First-principles data

* Sr-Pt-Ag compound SrPt$_4$Ag [F$\bar{4}$3m, No. 216]: DFT-PBEsol K$_0$ 162 GPa
* SrTaNO2 [P4mm]: DFT-PBEsol K$_0$ 158 GPa
* Ag-Mg-Zn compound AgMg$_4$Zn [Cmmm, No. 65]: MACE-MPA-0 (machine-learned potential) K$_0$ 43 GPa
* Cd$_2$CuZnO$_4$ (cadmium copper zinc oxide) [P$\bar{4}$2m, No. 111]: DFT-r2SCAN (remark: doubtful: it relaxed to a cell whose proportions differ from the given one's by over 8%) K$_0$ 93 GPa
* NaLiSn2Cl6 [R3]: PET-MAD-S 1.6 (machine-learned potential) K$_0$ 9 GPa
* CdZn$_5$S$_4$Se$_2$ [P3m1, No. 156]: DFT-PBEsol K$_0$ 70 GPa
* Co-Pt-Ni compound Co$_4$PtNi [P6/mmm, No. 191]: PET-OMat-S (machine-learned potential) K$_0$ 192 GPa
* Ba$_2$SbAsO$_6$ [Fm$\bar{3}$m, No. 225]: MACE-MPA-0+D3(BJ) (machine-learned potential) K$_0$ 128 GPa
* Ca$_2$ScIO$_6$ [R3, No. 146]: DFT-PBEsol K$_0$ 131 GPa
* Hf-Rh-Zn compound Hf$_2$RhZn [Fm$\bar{3}$m, No. 225]: DFT-HSE06 K$_0$ 151 GPa
* WC-type niobium mononitride [P$\bar{6}$m2, No. 187]: PET-OMAD-S (machine-learned potential) K$_0$ 295 GPa [measured: NbN (hexagonal epsilon-NbN, P63/mmc): bulk modulus = 373.3 GPa (ceramic, 300 K, ultrasonic interferometry)]
* MgNb2Rh3 [P4/mmm]: DFT-PBEsol K$_0$ 180 GPa
* Hf2Ti2CN3 [P3m1]: SevenNet-l3i5 (machine-learned potential) K$_0$ 240 GPa
* ordered SrRu$_2$Si$_{1.5}$Ge$_{0.5}$ [Amm2, No. 38]: DFT-PBEsol (remark: doubtful: it relaxed to a cell whose proportions differ from the given one's by over 8%) K$_0$ 92 GPa
* ordered AgGeSiAs$_{2.5}$P$_{0.5}$ [P1, No. 1]: DFT-PBEsol K$_0$ 70 GPa
* KTlS [P21/m]: revPBE0 K$_0$ 14 GPa
* MgRuGa [Pmmm]: MACE-MPA-0 (machine-learned potential) K$_0$ 98 GPa
* ordered Cs$_{0.5}$K$_{1.5}$S [P$\bar{4}$m2, No. 115]: DFT-PBEsol K$_0$ 19 GPa
* Y$_3$AlN (yttrium aluminum nitride) [Pm$\bar{3}$m, No. 221]: DFT-PBEsol K$_0$ 95 GPa
* TaHfMo$_2$P$_4$ (tantalum hafnium molybdenum phosphide) [Pmm2, No. 25]: DFT-PBEsol K$_0$ 203 GPa
* VTaCO [P-6m2]: DFT-PBEsol K$_0$ 254 GPa
* MgZn$_2$S$_2$Se [I$\bar{4}$m2, No. 119]: PET-MAD-S 1.6 (machine-learned potential) K$_0$ 65 GPa
* ordered CdSnAs$_{0.5}$Sb$_{1.5}$ [C2, No. 5]: GAM K$_0$ 32 GPa
* WPd3In2 [P4/mmm]: PET-OMat-S (machine-learned potential) K$_0$ 143 GPa